DFT results

Formula & Space group & System & Theory & Remark & Volume [Å³ per atom] & experiment \\
\hline
disilver trioxide (Ag$_{2}$O$_{3}$) & Fdd2, no. 43 & +2.4% uniaxial strain along [001] & DFT (PBE) & - & 13.3 & unstrained Ag2O3 (Fdd2): volume 12.36 Å³/atom (diffraction) \\
hafnium ditelluride (HfTe$_{2}$) & Fd-3m, no. 227 & - & DFT (PBE) & - & 31.7 & - \\
niobium arsenide (NbAs) & Fm-3m, no. 225 & - & DFT (r2SCAN) & - & 18.2 & NbAs (I41md): volume 17.39 Å³/atom (diffraction) \\
Hf$_{3}$Ta$_{2}$NbC$_{6}$ & C2/m, no. 12 & -1% biaxial strain in the (001) plane & DFT (PBE) & - & 11.7 & - \\
In$_{3}$Cu$_{5}$O$_{4}$ & Cm, no. 8 & -2% biaxial strain in the (010) plane & DFT (PBEsol) & - & 15.4 & - \\
TiNbAlC & P6$_{3}$mc, no. 186 & - & PET-MAD-S 1.6 (machine-learned potential) & - & 14.1 & - \\
MnCu$_{7}$Bi$_{4}$ & Amm2, no. 38 & - & SevenNet-l3i5 (machine-learned potential) & doubtful: it relaxed to a cell whose proportions differ from the given one's by over 8% & 18.4 & - \\
Co$_{5}$Pt$_{2}$Cu & P3m1, no. 156 & +0.5% biaxial strain in the (0001) plane & DFT (PBEsol) & - & 12.1 & - \\
TiWO$_{5}$ & I4mm, no. 107 & at 4 GPa & DFT-LDA & - & 16.6 & - \\
Pb$_{2}$ZnS$_{2}$Se & P3m1, no. 156 & - & DFT-LDA & - & 22.5 & - \\
Al4P3N & Amm2 & - & GFN1-xTB (tight binding) & - & 19.4 & - \\
Be2Ge & Fm-3m & - & DFT (r2SCAN) & - & 12.8 & - \\
TaTi$_{3}$Si$_{4}$ & Pmmm, no. 47 & +1% uniaxial strain along [001] & DFT (PBEsol) & - & 14.5 & - \\
CoTi & P-3m1, no. 164 & - & DFT (PBEsol) & - & 13.3 & - \\
CoNiSi$_{4}$ & R-3m, no. 166 & - & PET-OMat-S (machine-learned potential) & - & 13.0 & - \\
zinc-blende indium(III) nitride & - & - & optB88-vdW & - & 16.5 & InN (P63mc): volume 15.39 Å³/atom (diffraction) \\
stannic oxide (SnO$_{2}$) & P1, no. 1 & - & PW91 & - & 26.6 & SnO2 (P42/mnm): volume 11.92 Å³/atom (diffraction) \\
Mn$_{2}$Fe$_{3}$Co$_{3}$ & Pmm2, no. 25 & - & MACE-MPA-0 (machine-learned potential) & - & 11.0 & - \\
C15 TiCo2 & Fd-3m & - & DFT (PBEsol) & - & 11.7 & volume 12.55 Å³/atom (diffraction) \\
LaY$_{5}$Al$_{2}$O$_{12}$ & Cm, no. 8 & - & DFT (PBEsol) & - & 13.2 & - \\
AlSc$_{3}$O$_{6}$ & Cm, no. 8 & - & DFT (PBE) & - & 11.6 & - \\
WSSe & R3m, no. 160 & - & DFT-LDA & - & 18.4 & - \\
ordered Sc$_{0.25}$In$_{0.25}$Al$_{0.5}$N & Pm, no. 6 & +3.6% uniaxial strain along [010] & DFT (PBE) & - & 12.9 & - \\
ordered In$_{0.5}$Ga$_{0.5}$As$_{0.5}$P$_{0.5}$ & Pmm2, no. 25 & - & PET-OMAD-S (machine-learned potential) & - & 24.0 & - \\
Zr$_{2}$WHfSi$_{4}$ & Pm, no. 6 & - & SevenNet-0 (machine-learned potential) & - & 16.8 & - \\
aluminum oxide (Al$_{2}$O$_{3}$) & R3m, no. 160 & -0.75% biaxial strain in the (0001) plane & DFT-LDA & - & 8.8 & unstrained Al2O3 (R-3c): volume 8.47 Å³/atom (300 K, diffraction) \\
TiBiO3 & R-3 & - & PBE+D3(BJ) & - & 13.5 & - \\
Ba$_{3}$Nb$_{2}$SnO$_{9}$ & P4/mmm, no. 123 & at 4 GPa & DFT (r2SCAN) & - & 13.6 & - \\
CaIn$_{2}$Si$_{2}$ & P4mm, no. 99 & - & PBE+D3 & - & 27.5 & - \\
MgZnO2 & Cm & +1% biaxial strain in the (100) plane & DFT (PBEsol) & - & 11.9 & - \\
monoclinic hafnia & P2$_{1}$/c, no. 14 & +1.6% uniaxial strain along [010] & DFT (PBE) & - & 11.9 & unstrained HfO2 (P21/c): volume 11.53 Å³/atom (diffraction) \\
ordered Mg$_{0.25}$Cd$_{0.25}$Zn$_{0.5}$O & Cm, no. 8 & -1% biaxial strain in the (001) plane & DFT (PBE) & - & 13.3 & - \\